NaAuO2 [C2/m], temperature: 300
functional: DFT-HSE06
lattice thermal conductivity in its best direction at 300 K by the Boltzmann equation in HSE06: 39.13 W/(m K)
mean lattice thermal conductivity with one isotope of each element at 300 K by the Boltzmann equation in HSE06: 15.48 W/(m K)
share of the heat-carrying phonons' scattering that is by four-phonon collisions at 300 K by the Boltzmann equation in HSE06: 15.6 %
free path beyond which half of the heat is carried at 300 K by the Boltzmann equation in HSE06: 37.2 nm
lattice thermal conductivity along a at 300 K by the Boltzmann equation in HSE06: 2.88 W/(m K)
lattice thermal conductivity along b at 300 K by the Boltzmann equation in HSE06: 39.13 W/(m K)

(001)-oriented Cs2Ag surface [P2_1/m]
functional: DFT-r2SCAN
work function: 2.13 eV

IrGe [Pnma]
functional: DFT-r2SCAN
formation energy: -0.34 eV/atom
expt.: formation enthalpy -66.2 kJ/mol (by direct synthesis calorimetry)

vanadium(II) oxide [P-6m2]
functional: r²SCAN+U
net magnetic moment: 0.00 μB/atom

CsLiGa2S2Cl4 [C2/c]
functional: DFT-HSE06
calculated least direct gap: 4.77 eV
calculated band gap with spin-orbit coupling: 4.76 eV
density: 2.49 g/cm³
energy above competing phases: 43 meV/atom

Mg10N [P-3m1]
functional: DFT-r2SCAN
phonon-limited resistivity at 300 K: 9.1 μΩ cm

La2Si2P5H [P21], (102) surface
functional: DFT-r2SCAN
ionization energy: 4.35 eV

Rb3Ca2VMo2O12 [Cc]
functional: DD-RSH-CAM with spin-orbit coupling
calculated band gap: 6.92 eV

TaNbN2 [P-6]
functional: DFT-r2SCAN
formation energy: -1.35 eV/atom

DyTaB4 [P6/mmm]
functional: DFT-r2SCAN
phonon-limited resistivity at 300 K along the best direction: 6.70 μΩ cm
ratio of the highest to the lowest resistivity by direction: 1.89
phonon-limited resistivity at 77 K by Ziman's formula in r2SCAN: 0.70 μΩ cm
rise of the phonon-limited resistivity with temperature at 300 K in r2SCAN: 0.493 % per K
Drude lifetime of the electrons at 300 K in r2SCAN: 28.2 fs
plasma energy in r2SCAN: 4.67 eV

Ac2Cu2O5 [Pbam], temperature: 300
functional: r²SCAN+U
remark: without scattering by spins
lattice thermal conductivity in its best direction at 300 K by the Boltzmann equation in r2SCAN+U: 4.35 W/(m K)
mean lattice thermal conductivity with one isotope of each element at 300 K by the Boltzmann equation in r2SCAN+U: 3.16 W/(m K)
lattice thermal conductivity along a at 300 K by the Boltzmann equation in r2SCAN+U: 2.53 W/(m K)
lattice thermal conductivity along b at 300 K by the Boltzmann equation in r2SCAN+U: 2.57 W/(m K)
lattice thermal conductivity along c at 300 K by the Boltzmann equation in r2SCAN+U: 4.35 W/(m K)

Y2SbTe4 [R-3m]
functional: vdW-DF-cx
volume: 33.5 Å³/atom

ordered Cd0.5Zn0.5P2 [Pc]
functional: r²SCAN+rVV10
shear modulus: 37 GPa
Young's modulus: 95 GPa

LaGaTeO6 [P312], temperature: 300
functional: DFT-r2SCAN
lattice thermal conductivity in its best direction at 300 K by the Boltzmann equation in r2SCAN: 7.55 W/(m K)
mean lattice thermal conductivity with one isotope of each element at 300 K by the Boltzmann equation in r2SCAN: 7.22 W/(m K)
share of the heat-carrying phonons' scattering that is by four-phonon collisions at 300 K by the Boltzmann equation in r2SCAN: 3.9 %
free path beyond which half of the heat is carried at 300 K by the Boltzmann equation in r2SCAN: 28.9 nm
lattice thermal conductivity along a at 300 K by the Boltzmann equation in r2SCAN: 7.55 W/(m K)
lattice thermal conductivity along b at 300 K by the Boltzmann equation in r2SCAN: 7.55 W/(m K)

Np2Cr2C3 [C2/m]
functional: DFT-r2SCAN
density: 11.48 g/cm³
energy above competing phases: -9 meV/atom
cohesive energy: 5.73 eV/atom
states at Fermi level: 0.23 per eV per atom

HfTi3B4C2 [R3m]
functional: DFT-r2SCAN
shear modulus: 230 GPa
Young's modulus: 529 GPa

Cu2MgO4 [I4_1/a]
functional: DFT-r2SCAN
density: 5.33 g/cm³
energy above competing phases: 12 meV/atom
cohesive energy: 4.27 eV/atom

ordered Mg0.75Hg0.25Po [Pmn2_1]
functional: DFT-HSE06
calculated least direct gap: 1.06 eV

ordered Ba0.2Ca0.8Se [R-3m]
functional: r²SCAN+rVV10
net magnetic moment: 0.00 μB/atom

LiMg4Cu4Ge4 [P-43m], wavelength: 633, thickness: 10
functional: DFT-PBEsol
least plasma energy over polarisations: 5.84 eV
ratio of the second-greatest to the greatest of the three principal plasma energies: 1
width of the clear window above the lowest plasmon: 0.00 eV
reflectance at 633 nm: 16 %
plasmonic quality −ε1/ε2 at 633 nm: 0.00
lightness L*: 66

Na2AgCu3O6 [C2/m]
functional: r²SCAN+U
volume: 11.2 Å³/atom

LiAlSiTe4 [Pm], (001) surface, another cut
functional: r²SCAN+rVV10
remark: may be polar
surface energy: 0.37 J/m2

barium aluminum oxide [P-31m]
functional: r²SCANh
net magnetic moment: 0.00 μB/atom

NaGaBiSb3 [Pnma]
functional: r²SCAN+rVV10
density: 6.01 g/cm³
cohesive energy: 2.71 eV/atom